Simulation summary

Q: What does r2SCAN give for CuHg2Pt2O6 [C2/m]?
A: The atomic volume is 15.7 A^3/atom.

Q: What does r2SCAN give for MgHfPt₆ [P4/mmm]?
A: The atomic volume is 15.6 A^3/atom.

Q: What does r2SCAN give for ScCu₂Ge₂ [I4/mmm]?
A: The atomic volume is 15.6 A^3/atom.

Q: What does r2SCAN give for V4MnNi15 [P4/mmm]?
A: The atomic volume is 11.0 A^3/atom.

Task: estimate the r2SCAN result for LiAg₂ScF₆ [P2₁/c].
Answer: atomic volume 12.4 A^3/atom

Task: estimate the r2SCAN result for Ca₂La₂Co [P4/mmm].
Answer: atomic volume 34.3 A^3/atom

Q: What does r2SCAN+U give for CsRb₂PuI₈ [P2/m]?
A: The atomic volume is 46.0 A^3/atom.

Q: What does r2SCAN give for Ba2Ag3In4Al [P-4m2]?
A: The atomic volume is 26.8 A^3/atom.

Q: What does r2SCAN give for TbTmAg₂O₄ [P3̄m1]?
A: The atomic volume is 16.2 A^3/atom.

Task: estimate the r2SCAN+rVV10 result for Ba₅Al₂S₈ [Cmce].
Answer: atomic volume 26.7 A^3/atom

Task: estimate the r2SCAN result for LaRhIrAs2 [P4/nmm].
Answer: atomic volume 18.8 A^3/atom

Q: What does r2SCAN+rVV10 give for VPoS₂ [C2/m]?
A: The atomic volume is 23.4 A^3/atom.

Q: What does r2SCAN+U give for MgNiGe2O6 [C2/c]?
A: The atomic volume is 11.7 A^3/atom.

Q: What does r2SCAN give for CaNi₄Si₆ [I4̄2m]?
A: The atomic volume is 14.0 A^3/atom.

Task: estimate the r2SCAN result for Pr₄N₂Se₃ [C2/c].
Answer: atomic volume 24.8 A^3/atom
When it is measured, the volume is 24.10 Å³/atom (diffraction).

Task: estimate the r2SCAN result for CaYPd₆ [P4/mmm].
Answer: atomic volume 17.2 A^3/atom

Q: What does r2SCAN give for AgIn(BF₄)₂ [P3̄]?
A: The atomic volume is 15.0 A^3/atom.

Task: estimate the r2SCAN result for Ti₃FeRh₂ [Cmmm].
Answer: atomic volume 14.3 A^3/atom

Q: What does r2SCAN give for Ti₆IrPd [Pm3̄]?
A: The atomic volume is 15.9 A^3/atom.

Q: What does r2SCAN+rVV10 give for C₁₃H₁₂N₄O₇ [P1̄]?
A: The atomic volume is 9.4 A^3/atom.

Q: What does r2SCAN give for VCuZn [Cmme]?
A: The atomic volume is 12.8 A^3/atom.

Task: estimate the r2SCAN result for Pd14PtAl [Amm2].
Answer: atomic volume 14.9 A^3/atom

Task: estimate the r2SCAN+rVV10 result for Pr₂GeBr₂ [P3̄m1].
Answer: atomic volume 32.0 A^3/atom

Task: estimate the r2SCAN result for La₃HfN₄ [Pmn2₁].
Answer: atomic volume 19.8 A^3/atom

Q: What does r2SCAN+rVV10 give for RbAgBeBr₄ [P2₁/m]?
A: The atomic volume is 28.0 A^3/atom.

Task: estimate the r2SCAN result for MgPd₁₅Sb₄ [P4/mmm].
Answer: atomic volume 16.1 A^3/atom

Task: estimate the r2SCAN result for Ti₃SnN₂ [P6₃/mmc].
Answer: atomic volume 12.6 A^3/atom

Q: What does r2SCAN give for K₃Ag₂ZnF₉ [C2/m]?
A: The atomic volume is 15.1 A^3/atom.

Task: estimate the r2SCAN result for Hf₃IrAl₃Si₂ [P6̄2m].
Answer: atomic volume 16.5 A^3/atom

Q: What does r2SCAN give for CoNi4Rh4 [I4/mmm]?
A: The atomic volume is 12.2 A^3/atom.

Task: estimate the r2SCAN result for Ti₄Al₂ON [P3̄m1].
Answer: atomic volume 12.9 A^3/atom

Task: estimate the r2SCAN+rVV10 result for C₁₁H₂₀AuClN₄O [P1̄].
Answer: atomic volume 9.1 A^3/atom